Q: What does PET-MAD-S 1.6 (machine-learned potential) give for Bi2GeS2Te2 (Imm2, orthorhombic) (P = 2 GPa)?
A: The average volume per atom is 29 Å³ per atom.

Task: estimate the DFT-r2SCAN result for strontium tellurite (P2_1/c, monoclinic).
Answer: average volume per atom 17 Å³ per atom
In experiments on SrTeO3 (C2), the volume is 17.89 Å³/atom (295 K, diffraction).

Task: estimate the DFT-r2SCAN result for ordered W0.25Mo0.75 (P2_1/m, monoclinic).
Answer: average volume per atom 16 Å³ per atom

Task: estimate the MACE-MPA-0 (machine-learned potential) result for Ba2CCl2N2 (C2/m, monoclinic).
Answer: average volume per atom 25 Å³ per atom

Task: estimate the SevenNet-0+D3(BJ) (machine-learned potential) result for CdF6Hf (P4/mmm, tetragonal) (-1.5% equibiaxial strain in (001)).
Answer: average volume per atom 20 Å³ per atom

Task: estimate the EAM (force field) result for Ti3TaCo4Al4 (Pmm2) (-0.5% biaxial strain in the (001) plane) (remark: doubtful: it relaxed to a cell whose proportions differ from the given one's by over 8%).
Answer: average volume per atom 15 Å³ per atom

Task: estimate the DFT-PBEsol result for B1 yttrium antimonide.
Answer: average volume per atom 29 Å³ per atom
As measured, YSb (Fm-3m) has a volume of 29.28 Å³/atom (diffraction).

Q: What does DFT-PBEsol give for Hf2AuAs4 (P-4m2)?
A: The average volume per atom is 19 Å³ per atom.

Q: What does MACE-MPA-0 (machine-learned potential) give for Cl5Cs2MoO (I4mm, tetragonal)?
A: The average volume per atom is 31 Å³ per atom.

Q: What does MACE-MPA-0 (machine-learned potential) give for Co2MnPb (Fm-3m, cubic)?
A: The average volume per atom is 14 Å³ per atom.

Q: What does PET-OMAD-S (machine-learned potential) give for AlAs3GaIn4N3 (Cm, monoclinic) (P = 5 GPa)?
A: The average volume per atom is 18 Å³ per atom.

Q: What does DFT-r2SCAN give for trizinc diantimonide (C2/m, monoclinic) (+1.2% equibiaxial strain in (010))?
A: The average volume per atom is 26 Å³ per atom.

Task: estimate the DFT-PBEsol result for ordered Cd0.6Zn0.4Te (Cm, monoclinic) (+1.6% equibiaxial strain in (100)).
Answer: average volume per atom 32 Å³ per atom

Q: What does r2SCAN+D4 give for BaCa4Se2Te3 (Cm, monoclinic) (+2.4% equibiaxial strain in (010))?
A: The average volume per atom is 33 Å³ per atom.

Q: What does DFT-PBEsol give for Co2NiW (P4/mmm, tetragonal)?
A: The average volume per atom is 11 Å³ per atom.

Q: What does rev-vdW-DF2 give for Hf3Se7SnTe (P3m1, trigonal)?
A: The average volume per atom is 26 Å³ per atom.

Task: estimate the DFT-r2SCAN result for Al3AsGaSb3 (P3m1, trigonal).
Answer: average volume per atom 28 Å³ per atom

Q: What does vdW-DF2 give for trigonal Se (P3121) (+1.5% uniaxial strain along [11-20])?
A: The average volume per atom is 31 Å³ per atom.
In experiments on unstrained Se (P3121), the volume is 27.26 Å³/atom (diffraction).

Task: estimate the MS-B86bl result for TaNbCo3Al3 (P4mm) (+2% biaxial strain in the (001) plane).
Answer: average volume per atom 14 Å³ per atom

Q: What does HSE12s give for C5Ti2WZr2 (R-3m, rhombohedral) (P = 4 GPa)?
A: The average volume per atom is 11 Å³ per atom.

Task: estimate the HSE06+D3(BJ) result for C8H18N2O4 (C2/m, monoclinic) (P = 1 GPa).
Answer: average volume per atom 8 Å³ per atom
Experimentally, C8H18N2O4 (C2/m) at ambient pressure has a volume of 8.38 Å³/atom (298 K, diffraction).

Q: What does r2SCAN+rVV10 give for MnSe5V (P2_1/m, monoclinic)?
A: The average volume per atom is 21 Å³ per atom.

Q: What does DFT-PBEsol give for Al5NiRh4 (P4/mmm, tetragonal)?
A: The average volume per atom is 13 Å³ per atom.

Task: estimate the DFT-r2SCAN result for CdZrSi2O7 (C2) (-4.5% uniaxial strain along [100]).
Answer: average volume per atom 12 Å³ per atom